Computed values

tetragonal Ba2 Fe1 O6 Ta1 (P4/mmm, no. 123), uniaxial strain ∥ [100]: +1.2% | PBE (remark: not the ground state) | lattice parameter c 8.490 Å | volumetric mass density 7.225 g/cm³ | average nearest-neighbor distance 2.164 Å | minimum distance from Ba to its nearest neighbors 2.794 Å | longest Ba–X distance (X = first-shell neighbor) 3.081 Å | mean strain normal to the load axis -0.371 %
tetragonal Gd2 Ge2 Mg1 (P4/mbm, no. 127), biaxially strained by +0.5% in the (100) plane | PBEsol | lattice parameter c 4.245 Å | volumetric mass density 7.189 g/cm³ | average nearest-neighbor distance 2.762 Å | minimum distance from Gd to its nearest neighbors 2.954 Å | longest Gd–X distance (X = first-shell neighbor) 3.794 Å | out-of-plane strain normal to (100) -0.367 %; vs measured: unstrained Gd2 Ge2 Mg1 (P4/mbm): a = 7.291, c = 4.283 Å (diffraction)
rutile FeF2 (P4_2/mnm, no. 136), uniaxial strain ∥ [100]: +1% | PBE | lattice parameter c 3.341 Å | volumetric mass density 4.161 g/cm³ | average nearest-neighbor distance 1.999 Å | minimum distance from F to its nearest neighbors 1.999 Å | longest F–X distance (X = first-shell neighbor) 2.148 Å | mean strain normal to the load axis -0.405 %; vs measured: unstrained FeF2 (rutile type, P42/mnm): a = 4.67, c = 3.3 Å; unstrained FeF2 (rutile, P42/mnm): density = 4.28 g/cm³
hexagonal Cr1 Nb1 Se2 (P-6m2, no. 187), biaxially strained by +2% in the (10-10) plane | PBEsol (remark: not the ground state) | lattice parameter c 8.418 Å | volumetric mass density 5.996 g/cm³ | average nearest-neighbor distance 2.532 Å | minimum distance from Nb to its nearest neighbors 2.577 Å | longest Nb–X distance (X = first-shell neighbor) 2.595 Å | out-of-plane strain normal to (10-10) -0.933 %
ScNO4 (I-4) | PBEsol (remark: doubtful) | lattice parameter c 4.470 Å
tetragonal C1 N1 Ti2 (P4/mmm, no. 123), uniaxial strain ∥ [100]: +1% | PBEsol | lattice parameter c 4.242 Å | volumetric mass density 5.244 g/cm³ | average nearest-neighbor distance 2.121 Å | minimum distance from Ti to its nearest neighbors 2.121 Å | longest Ti–X distance (X = first-shell neighbor) 2.132 Å | mean strain normal to the load axis -0.208 %
hexagonal C1 Ti1 (P6_3/mmc, no. 194), biaxially strained by +2% in the (10-10) plane | PBEsol | lattice parameter c 4.336 Å | volumetric mass density 4.145 g/cm³ | average nearest-neighbor distance 2.060 Å | minimum distance from C to its nearest neighbors 2.060 Å | longest C–X distance (X = first-shell neighbor) 2.168 Å | out-of-plane strain normal to (10-10) -2.449 %; vs measured: unstrained C1 Ti1 (fcc, Fm-3m): density = 4.93 g/cm³
trigonal ordered AlTe0.5Se0.5 (P3m1, no. 156) | r²SCAN+D3(BJ) (remark: doubtful) | lattice parameter c 16.86 Å
tetragonal Ba2 Ca1 O6 W1 (I4/m, no. 87), biaxially strained by +2.4% in the (110) plane | PBEsol | lattice parameter c 8.632 Å | volumetric mass density 6.541 g/cm³ | average nearest-neighbor distance 2.137 Å | minimum distance from O to its nearest neighbors 1.922 Å | longest O–X distance (X = first-shell neighbor) 1.955 Å | out-of-plane strain normal to (110) -1.421 %; vs measured: unstrained Ba2 Ca1 O6 W1 (I4/m): a = 5.936, c = 8.393 Å (powder X-ray diffraction)
InAlO3 (R3c), +1% biaxial strain in the (10-10) plane | PBE | lattice parameter c 13.65 Å | volumetric mass density 5.897 g/cm³ | average nearest-neighbor distance 1.955 Å | minimum distance from O to its nearest neighbors 1.907 Å | longest O–X distance (X = first-shell neighbor) 2.309 Å | out-of-plane strain normal to (10-10) -0.639 %
anatase TiO2 (I4_1/amd, no. 141), biaxially strained by -0.8% in the (100) plane | r2SCAN | lattice parameter c 9.513 Å | volumetric mass density 3.896 g/cm³ | average nearest-neighbor distance 1.929 Å | minimum distance from O to its nearest neighbors 1.922 Å | longest O–X distance (X = first-shell neighbor) 1.996 Å | out-of-plane strain normal to (100) 0.645 %; vs measured: unstrained TiO2 (anatase, I41/amd): a = 3.785, c = 9.513 Å (powder, diffraction database), density = 3.9 g/cm³ (specific gravity)
HfZrNbN3 (P-3m1), -2% uniaxial strain along [11-20] | PBE | lattice parameter c 15.77 Å | volumetric mass density 9.809 g/cm³ | average nearest-neighbor distance 2.232 Å | minimum distance from Zr to its nearest neighbors 2.270 Å | longest Zr–X distance (X = first-shell neighbor) 2.307 Å | mean strain normal to the load axis 0.621 %